Calculated properties

* tetragonal Ag₅BrI₄ [I4/mmm, tetragonal], +1% equibiaxial strain in (110): PBEsol cell volume per atom 26 Å^3/atom
* hexagonal BaPdO₃ [P6₃mc, hexagonal], -2.4% [112̄0] uniaxial strain: PET-OMat-S (machine-learned potential) cell volume per atom 16 Å^3/atom
* Sn2PbSi5 [P-42m], -1.5% uniaxial strain along [001]: r2SCAN+SOC cell volume per atom 26 Å^3/atom
* HfRu2B2 [I4/mmm]: optB88-vdW cell volume per atom 12 Å^3/atom
* orthorhombic ScAlGa [Cmcm, orthorhombic]: PBEsol cell volume per atom 18 Å^3/atom
* tetragonal PtAg₂In [I4̄m2, tetragonal]: HSE06 cell volume per atom 18 Å^3/atom
* cubic Sc₆SiGeC₂ [Fm3̄m, cubic], -1.6% equibiaxial strain in (001): PBEsol cell volume per atom 16 Å^3/atom
* Mo4Pd [Fmmm]: PBEsol cell volume per atom 15 Å^3/atom
* Ca4PbTeSe4 [I4/m]: PET-OMAD-S (machine-learned potential) cell volume per atom 27 Å^3/atom
* rock-salt strontium oxide [Fm3̄m, cubic], -1.6% [111] uniaxial strain: PET-MAD-S 1.6 (machine-learned potential) cell volume per atom 17 Å^3/atom [observed: unstrained SrO (Fm-3m): volume 14.99 Å³/atom (diffraction)]
* hexagonal K₂SeS [P6₃mc, hexagonal]: MACE-MPA-0 (machine-learned potential) cell volume per atom 34 Å^3/atom
* trigonal SrMg₂N₂ [P3̄m1, trigonal], -1% equibiaxial strain in (0001): r2SCAN0 cell volume per atom 14 Å^3/atom
* tetragonal Zr₂N [I4₁/amd, tetragonal], +3% equibiaxial strain in (001): r2SCAN+SOC cell volume per atom 17 Å^3/atom
* Mo3Rh2Pt [P4/mmm]: r2SCAN cell volume per atom 15 Å^3/atom
* rhombohedral boron monoselenide [R3̄m, rhombohedral]: PET-OMAD-S+D3(BJ) (machine-learned potential) cell volume per atom 15 Å^3/atom
* rhombohedral TiSnPtS₆ [R3, rhombohedral], pressure: 6 GPa: PET-MAD-S 1.6+D3(BJ) (machine-learned potential) cell volume per atom 18 Å^3/atom
* orthorhombic CoAg₅ [Cmmm, orthorhombic]: PBEsol (remark: not the ground state) cell volume per atom 16 Å^3/atom
* Cu2ZnSiS4 [Pc], -0.75% biaxial strain in the (001) plane: PET-MAD-S 1.6+D3(BJ) (machine-learned potential) cell volume per atom 17 Å^3/atom [observed: unstrained Cu2ZnSiS4 (Pmn21): volume 18.26 Å³/atom (296 K, diffraction)]
* orthorhombic Zr₂Ru₃PtSi₃ [Amm2, orthorhombic]: PBEsol cell volume per atom 15 Å^3/atom
* monoclinic Na₂ZnSiSe₂S₂ [C2, monoclinic]: optPBE-vdW cell volume per atom 24 Å^3/atom
* V2MoSi2 [P4/mbm]: PBEsol cell volume per atom 13 Å^3/atom
* MoPt3Zn2 [P4/mmm]: r2SCAN+SOC cell volume per atom 14 Å^3/atom
* hexagonal calcium zinc oxysulfide [P6₃mc, hexagonal], -0.75% [112̄0] uniaxial strain: SCAN+rVV10 cell volume per atom 17 Å^3/atom
* tetragonal HfNi₂Si₂ [I4/mmm, tetragonal], pressure: 10 GPa: HSE06 cell volume per atom 13 Å^3/atom
* χ-WCo₃: r2SCAN+rVV10 cell volume per atom 11 Å^3/atom [observed: volume 11.69 Å³/atom (diffraction)]
* tetragonal BeCdO₂ [I4̄2d, tetragonal], pressure: 6 GPa: PET-MAD-S 1.6 (machine-learned potential) cell volume per atom 10 Å^3/atom
* orthorhombic CaSr₃S₄ [Cmmm, orthorhombic]: PET-OMat-S+D3(BJ) (machine-learned potential) cell volume per atom 26 Å^3/atom
* trigonal Sc₂PdGa₃ [P3m1, trigonal]: PBEsol cell volume per atom 17 Å^3/atom
* MgZrZn [P4/nmm]: PBEsol cell volume per atom 19 Å^3/atom
* monoclinic Si₂SO₃ [C2, monoclinic]: r2SCAN cell volume per atom 17 Å^3/atom
* monoclinic La₂AgAuO₆ [Pm, monoclinic]: vdW-DF3-opt2 cell volume per atom 15 Å^3/atom
* cubic MnIrCoGe [F4̄3m, cubic], pressure: 6 GPa: r2SCAN-L cell volume per atom 13 Å^3/atom